Simulation summary

crystal & space group & system & method & remark & result & experimental value \\
\hline
InAlP2 & P-4m2 & at 1 GPa & PBEsol & - & softest optical mode frequency at q = 0 (negative if unstable) 58.46 cm^-1 & - \\
NbS & P-6m2 & - & r²SCAN & - & near-Fermi-level density of states (DOS, window half-width ≈ 0.2 eV) 0.598 states/eV per atom; mean Fermi velocity ⟨v$_F$⟩ 5.771 10⁵ m/s; direction-averaged Drude plasma frequency 6.049 eV; intraband plasma energy for polarisation parallel to the basal plane 5.477 eV; free-carrier plasma energy in the c direction 7.055 eV; bulk resistivity × MFP, directional mean 8.331 10⁻¹⁶ Ω m² & - \\
In$_3$Ga$_2$As$_4$P & R3m & - & r²SCAN & - & volume per atom 25.6 Å3/atom & - \\
MgCdZnSe3 & R3m & on the lattice of MgCdZnS3 & GW (G0W0@r²SCAN) & - & calculated lowest direct bandgap 2.856 eV & - \\
chalcopyrite Ga$_{0.5}$Al$_{0.5}$N & - & - & MN15 & - & calculated lowest direct bandgap 5.970 eV & - \\
HfZr2S3Se3 & P3m1 & - & PBEsol+SOC & - & directionally averaged hole effective mass (harmonic mean) 0.261 mₑ & - \\
K$_2$Li$_2$TiTe$_4$ & C222 & - & r²SCAN & doubtful & CBM effective mass 1.80 mₑ & - \\
SrIn4Bi2 & C2/m & - & HSEsol+SOC & - & calculated energy gap 0.00 eV & - \\
CdZn$_2$Se$_3$ & Imm2 & - & PBEsol & - & softest optical mode frequency at q = 0 (negative if unstable) 49.45 cm^-1; directionally averaged lattice thermal conductivity κ$_L$ at 300 K 7.636 W/mK; directionally averaged lattice thermal conductivity at 300 K without isotope scattering 7.833 W/mK & - \\
Mg$_2$HgZnSe$_4$ & I-42m & - & HSE06 & - & softest optical mode frequency at q = 0 (negative if unstable) 43.81 cm^-1 & - \\
RbK2ScCl6 & R-3 & uniaxial [11-20] strain of +1.5%, laterally clamped & r²SCAN+D3(BJ) & without LO-TO splitting & highest Γ-point phonon frequency 286 cm^-1 & - \\
Li$_2$YAlSe$_2$S$_2$ & C2 & - & r²SCAN & - & formation energy from the elements -1.59 eV/atom & - \\
CsKPdCl4 & Pmmm & - & BEEF-vdW & - & Hill shear modulus 5.91 GPa; E$_{Hill}$ 15.09 GPa; Poisson's ratio from the Hill-averaged bulk and shear moduli 0.276; longitudinal sound velocity v$_l$ (polycrystalline) 2.615 km s⁻¹; polycrystalline shear wave velocity 1.454 km s⁻¹ & - \\
Pb$_2$HgZn$_3$Te$_6$ & P3m1 & - & r²SCAN & - & directionally averaged hole effective mass (harmonic mean) 0.271 mₑ & - \\
AgPtCu & P4/nmm & fixed CoPtCu cell & r²SCAN & - & softest optical mode frequency at q = 0 (negative if unstable) 82.75 cm^-1 & - \\
delafossite AgInO2 & R-3m & -1.6% biaxial strain in the (11-20) plane & PBEsol+D3(BJ) & - & strain energy 6.090 meV atom⁻¹; average in-plane normal stress (+ tensile, − compressive) -4.242 GPa & - \\
Mn$_3$Pt & Pm-3m & - & AM05 & - & volume per atom 11.5 Å3/atom & - \\
CoBiS & Pmn2$_1$ & - & PBEsol+DMFT & - & max. long-lived d moment (PM state) 0.172 Bohr magnetons; largest instantaneous d-shell magnetic moment 1.387 Bohr magnetons; QP mass enhancement 1.424 & - \\
La2PdCu & Fm-3m & - & PBEsol & - & formation energy from the elements -0.38 eV/atom & - \\
Hf$_3$TaN$_4$ & Pmm2 & +0.75% uniaxial deformation along [100] & MACE-MPA-0 (machine-learned potential) & - & volume per atom 11.4 Å3/atom & - \\
TaPd & P4/nmm & -1.6% uniaxial deformation along [100] & HSE06 & - & near-Fermi-level density of states (DOS, window half-width ≈ 0.2 eV) 0.372 states/eV per atom; mean Fermi velocity ⟨v$_F$⟩ 5.915 10⁵ m/s; strain energy 2.168 meV atom⁻¹; uniaxial tensile stress (negative in compression) -2.667 GPa & - \\
BiSbF$_6$ & Amm2 & - & MS2 & - & formation energy from the elements -2.19 eV/atom & - \\
TiIrRuSn & I-4m2 & - & PBEsol & - & second-order elastic constant C$_{13}$ 178.6 GPa; second-order elastic constant C$_{33}$ 345.1 GPa; second-order elastic constant C$_{44}$ 100.6 GPa; Poisson's ratio from the Hill-averaged bulk and shear moduli 0.314; longitudinal sound velocity v$_l$ (polycrystalline) 5.396 km s⁻¹; polycrystalline shear wave velocity 2.811 km s⁻¹ & - \\
MoCu & P4/mmm & - & PBEsol & - & volume per atom 13.4 Å3/atom & - \\
HgMn$_3$SeTe$_3$ & P3m1 & fixed HgZn$_3$SeTe$_3$ cell & r²SCAN & - & magnetization M 1.87 μB per atom & - \\
ScHfRuPt & F-43m & - & LDA & - & formation energy from the elements -0.89 eV/atom & - \\
Ta$_2$Nb$_2$CN & P3m1 & biaxial ε$_∥$ = -2%, (0001) plane & HSE06 & - & volume per atom 13.2 Å3/atom & - \\
wurtzite ZnTe & - & biaxial ε$_∥$ = +1.5%, (10-10) plane & PBEsol & - & calculated energy gap 1.08 eV & ZnTe (P63mc): band gap 2.3 eV (nanostructure, micro-photoluminescence of single nanowires at room temperature) \\
BaMgOPo & P6$_3$mc & biaxial ε$_∥$ = +3%, (0001) plane & PBEsol & - & calculated energy gap 1.84 eV & - \\
Ag$_2$ZnPbTe$_4$ & I-42m & - & PBEsol & - & bulk elastic modulus 45 GPa & - \\
MgGaAlSeS2Te & P1 & - & HSE06 & - & calculated energy gap 2.97 eV & - \\
Ta$_3$WN$_4$ & P-6m2 & - & r²SCAN & - & near-Fermi-level density of states (DOS, window half-width ≈ 0.4 eV) 0.298 states/eV per atom; highest phonon frequency at q = 0 for the cell used in the calculation 620.4 cm^-1 & - \\